compound, space group, system, experiment, theory, remark, top optical phonon [cm-1]
tetragonal TaNbCo2Si2, P-4m2, -0.75% biaxial strain in the (001) plane, -, PBEsol, without LO-TO splitting, 374
tetragonal CdHg2ZnS4, I-42m, -, -, PBEsol0+SOC, without LO-TO splitting, 310
Al3GaSb2Bi2, Fmm2, "-3% uniaxial strain along [010], other dimensions held", -, r²SCAN, without LO-TO splitting, 331
rhombohedral LiSc2TaO6, R3, -, -, WC, without LO-TO splitting, 733
orthorhombic CuPSe, Pmn21, -, -, PBEsol, without LO-TO splitting, 366
MgMoN2, P63/mmc, +1.5% biaxial strain in the (10-10) plane, -, r²SCAN+D3(BJ), without LO-TO splitting, 782
orthorhombic carborundum, Imm2, at 4 GPa, "SiC (3-layer polytype, F-43m) at ambient pressure: highest zone-centre phonon 795 cm⁻¹ (Raman)", GFN1-xTB (tight binding), without LO-TO splitting, 856
triclinic Li2ZnGeTe2Se2, P1, -, -, PBEsol, without LO-TO splitting, 374
monoclinic K2CaCd2Te4, C2/m, -, -, PBEsol, without LO-TO splitting, 196
rhombohedral SnGeSTe, R3m, -, -, PBEsol, without LO-TO splitting, 194
orthorhombic silyl chloride, Cmc21, at 4 GPa, -, vdW-DF-cx, without LO-TO splitting, 2274
tetragonal ZrNiCuSi2, I-4m2, -, -, LDA, without LO-TO splitting, 522